Within Vashishta (force field), tetragonal SiO2 (silicon(IV) oxide) (I4/mmm) (+1.5% biaxial strain in the (001) plane) is found to have a volume of 17.8 Å^3/atom. Measurements on unstrained SiO2 (P3121) find a volume of 12.56 Å³/atom (diffraction).
Within DFT (PBEsol), tetragonal NbNO (I41md) is found to have a volume of 13.0 Å^3/atom. In the lab, NbNO (P21/c) shows a volume of 10.65 Å³/atom (diffraction).
Within rSCAN, rhombohedral CaBaS2 (R-3m) is found to have a volume of 28.0 Å^3/atom.
monoclinic NaBO2 (sodium metaborate) (P21/c) was studied in r2SCAN meta-GGA, where its volume equals 12.7 Å^3/atom. Measurements on NaBO2 (R-3c) find a volume of 11.08 Å³/atom (diffraction).
Within DFT (PBEsol), tetragonal Pb2ZrHfO6 (P4mm) (at 7.5 GPa) is found to have a volume of 13.6 Å^3/atom.
orthorhombic ZrTi3V2N6 (Pmm2) was studied in DFT (PBEsol), where its volume equals 9.5 Å^3/atom.
stumpflite (PtSb) (+1% biaxial strain in the (11-20) plane) was studied in PET-OMAD-S (machine-learned potential), where its volume equals 20.7 Å^3/atom. In the lab, unstrained PtSb (P63/mmc) shows a volume of 20.10 Å³/atom (diffraction).
tetragonal LuNbO4 (lutetium orthoniobate) (P-4m2) (at 8 GPa) was studied in DFT (PBE), where its volume equals 11.0 Å^3/atom.
Within bond-order (force field), cubic cadmium(II) selenide (F-43m) (+1.5% uniaxial strain along [001]) is found to have a volume of 27.7 Å^3/atom. When unstrained CdSe (P63mc) is measured, the volume is 28.05 Å³/atom (diffraction).
cubic ScHgGe (F-43m) was studied in DFT (PBE), where its volume equals 23.3 Å^3/atom.
ScGaAl2N4 (P3m1) was studied in PET-OMat-S (machine-learned potential), where its volume equals 11.9 Å^3/atom.
tetragonal TiTaC2 (P4/mmm) was studied in r2SCAN meta-GGA, where its volume equals 10.7 Å^3/atom.
trigonal GaAlAs2 (P3m1) (at 1 GPa) was studied in DFT (PBE), where its volume equals 23.3 Å^3/atom.
monoclinic Pt3NiGeSi3 (Pm) was studied in DFT (PBEsol), where its volume equals 14.5 Å^3/atom.
stannite-type copper manganese tin sulfide was studied in MACE-MPA-0 (machine-learned potential), where its volume equals 20.6 Å^3/atom.
simple cubic elemental tin was studied in PBE+rVV10L, where its volume equals 28.8 Å^3/atom. As measured, Sn (I41/amd) has a volume of 27.05 Å³/atom (diffraction).